First-principles data

A-type scandium(III) oxide, +1.2% uniaxial strain parallel to [11$\bar{2}$0] by PBEsol → mean transverse strain -0.537 %
Cu2SnS3 (Cc), +2.4% biaxial strain in the (001) plane, other dimensions held by WC → energy relative to the unstrained cell 12.48 meV/atom, mean in-plane stress, positive in tension 3.971 GPa
ruthenium ditelluride (Pa$\bar{3}$, no. 205), +2% (001) biaxial strain by PET-OMat-S (machine-learned potential) → lowest optical phonon at the zone centre (negative if imaginary) 88.28 cm⁻¹
Co6 Cu1 Rh1 Ta4 (Cm, no. 8), under biaxial strain of -2.4% in the (100) plane, other dimensions fixed by PBEsol → mean distance to the nearest neighbour 2.423 Å, shortest distance from Co to its first shell of neighbours 2.282 Å, longest distance from Co to its first shell of neighbours 2.917 Å
Mo6TlTe8 (R-3) by WC → density of states within about 0.4 eV of the Fermi level 0.411 states/eV per atom
Ga4 Hg1 S8 Zn1 (C2, no. 5), at p = 6 GPa by PBE → longest distance from S to its first shell of neighbours 2.509 Å, change in volume -10.78 %
lithium metaniobate (P4mm, no. 99) by PBEsol → lowest optical phonon at the zone centre (negative if imaginary) 167.1 cm⁻¹
C2 Si1 V1 (P6$_3$mc, no. 186), with the lattice vectors of TaSiC$_2$ by r2SCAN → density of states within about 0.2 eV of the Fermi level 0.543 states/eV per atom
scandium orthoaluminate (R32, no. 155), -0.75% (10$\bar{1}$0) biaxial strain by PET-OMAD-S (machine-learned potential) → volume 10 Å³/atom; vs measured: unstrained ScAlO3 (Pnma): volume = 9.30 Å³/atom (293 K, diffraction)
spinel zinc thiochromite, -2.4% (001) biaxial strain by PBE → density 4.015 g/cm³, mean distance to the nearest neighbour 2.346 Å, shortest distance from Cr to its first shell of neighbours 2.382 Å, longest distance from Cr to its first shell of neighbours 2.413 Å, strain normal to the (001) plane 2.381 %; vs measured: unstrained ZnCr2S4 (kalininite, Fd-3m): density = 4.04 g/cm³
B2 Cu1 Li1 Si2 (P$\bar{3}$m1, no. 164) by PET-OMat-S (machine-learned potential) (remark: without LO-TO splitting) → top optical phonon 773 cm-1
C1 Ni2 S2 Te1 (P2$_1$, no. 4) by PET-OMat-S (machine-learned potential) → volume 16 Å³/atom